compound & symmetry & case & method & result & measured \\
\hline
rhombohedral V$_2$NbWC$_3$ & R3m, rhombohedral & - & DFT (PBEsol) & E$_{form}$ -0.42 eV atom⁻¹ & - \\
brannerite-type zinc metavanadate & - & uniaxial strain ε = +2% along [001] & mBJ & computed min. direct gap 2.805 eV & unstrained ZnV2O6 (C2/m): smallest direct gap 2.6 eV (powder, diffuse reflectance) \\